Calculations on trigonal Ga2InAs2Sb [P3m1] (-2.4% uniaxial strain along [1-100]) with PBEsol yield a volume of 26.3 Å³/atom.
With r2SCAN, we obtain for orthorhombic Ti3TaSi4 [Pmmm] (at 4.5 GPa) a volume of 14.3 Å³/atom.
Calculations on rhombohedral NbZr2Hf2N5 [R-3m] with vdW-DF2 yield a volume of 12.5 Å³/atom.
Calculations on rock-salt HfN [Fm-3m] with r2SCAN yield a volume of 11.5 Å³/atom. Measurements on HfN (Fm-3m) find a volume of 11.53 Å³/atom (diffraction).
With PET-OMat-S (machine-learned potential), we obtain for tetragonal Co2Mn6CN [P4/mmm] a volume of 10.9 Å³/atom.
With PBEsol+D3, we obtain for hexagonal SiSe2 [P63/mmc] a volume of 19.3 Å³/atom. As measured, SiSe2 (Ibam) has a volume of 28.25 Å³/atom (diffraction).
Calculations on monoclinic AlAgPt2Ta12 [P2/m] with LAK yield a volume of 18.0 Å³/atom.
Calculations on TlCl [Fm-3m] with PBEsol yield a volume of 31.8 Å³/atom. Experiment gives TlCl (Pm-3m) a volume of 29.68 Å³/atom (diffraction).
With AM05, we obtain for hexagonal WZrN2 [P-6] a volume of 11.5 Å³/atom.
Calculations on orthorhombic WTaN2 [Imm2] (+0.5% biaxial strain in the (001) plane) with PET-MAD-S 1.6 (machine-learned potential) yield a volume of 10.5 Å³/atom.
Calculations on TiNiSi4 [P4/mmm] with PBEsol yield a volume of 14.4 Å³/atom.
Calculations on trigonal Mo2SSe3 [P3m1] with GFN1-xTB (tight binding) (remark: doubtful: it relaxed to a cell whose proportions differ from the given one's by over 8%) yield a volume of 19.6 Å³/atom.
Calculations on tetragonal AlIn2P3 [I-4m2] with PBE yield a volume of 24.4 Å³/atom.
Calculations on trigonal Zn2SeTe [P3m1] with PBE yield a volume of 26.5 Å³/atom.
With PET-OMAD-S (machine-learned potential), we obtain for tetragonal MoZrC2 [P4/mmm] a volume of 11.3 Å³/atom.
With PET-OMat-S (machine-learned potential), we obtain for tetragonal AlSc3N4 [P4/mmm] a volume of 10.9 Å³/atom.
With PBEsol, we obtain for tetragonal Ni2LaGe2 [I4/mmm] a volume of 16.9 Å³/atom.
With PBEsol, we obtain for rhombohedral Sn2GeSiO6 [R3] a volume of 14.1 Å³/atom.
With LDA, we obtain for eta2-CuAl (-1.2% biaxial strain in the (001) plane) a volume of 13.1 Å³/atom. As measured, unstrained CuAl (C2/m) has a volume of 14.03 Å³/atom (diffraction).
With PET-OMat-S (machine-learned potential), we obtain for AsTe [Fm-3m] (+0.5% biaxial strain in the (111) plane) a volume of 26.1 Å³/atom.
With PET-OMat-S (machine-learned potential), we obtain for trigonal WSiC2 [P3m1] a volume of 11.7 Å³/atom.
With PET-OMAD-S (machine-learned potential), we obtain for cubic AlLaO3 [Pm-3m] (at 2 GPa) a volume of 10.8 Å³/atom. Measurements on AlLaO3 (Pm-3m) at ambient pressure find a volume of 11.11 Å³/atom (diffraction).
With PET-OMat-S (machine-learned potential), we obtain for L12 Al3Y [Pm-3m] a volume of 19.4 Å³/atom.
With MACE-MPA-0 (machine-learned potential), we obtain for tetragonal Zn2Mg3Se5 [I4/mmm] (at 20 GPa) a volume of 16.6 Å³/atom.
Calculations on monoclinic SnIn4Ag3 [Pm] with PBE yield a volume of 23.9 Å³/atom.
Calculations on orthorhombic Nb3TaAs2P2 [Pmm2] with PET-OMat-S (machine-learned potential) yield a volume of 16.9 Å³/atom.
With PBEsol, we obtain for rhombohedral Cd6As3Bi [R-3m] a volume of 25.8 Å³/atom.
Calculations on rock-salt TaC [Fm-3m] with AM05 yield a volume of 10.9 Å³/atom. In the lab, it shows a volume of 11.04 Å³/atom (diffraction).
Calculations on monoclinic Mo4Se3S5 [Cm] (-2.4% biaxial strain in the (100) plane) with r²SCAN+D3(BJ) yield a volume of 18.1 Å³/atom.
Calculations on cubic YCaNa3Se4 [P-43m] with r2SCAN yield a volume of 30.7 Å³/atom.
Calculations on cubic HfPbO3 [Pm-3m] (started as Pm-3m) with PBEsol yield a volume of 13.9 Å³/atom. When HfPbO3 (Pbam) is measured, the volume is 14.12 Å³/atom (diffraction).
With PET-OMat-S (machine-learned potential), we obtain for YNi2Si2 [I4/mmm] (-2% uniaxial strain along [001]) a volume of 14.8 Å³/atom. As measured, unstrained YNi2Si2 (I4/mmm) has a volume of 14.97 Å³/atom (diffraction).